C5H5N3O (P21/c): calculated and measured properties

### Volume
| source | value | notes |
|---|---|---|
| r2SCAN+rVV10 | 9.07 Å³/atom | calculated |
| measured | 9.71 Å³/atom | 10 K, diffraction |
| measured | 9.87 Å³/atom | 122 K, diffraction |
| measured | 9.69 Å³/atom | 122 K, diffraction |
| measured | 9.77 Å³/atom | 100 K, diffraction |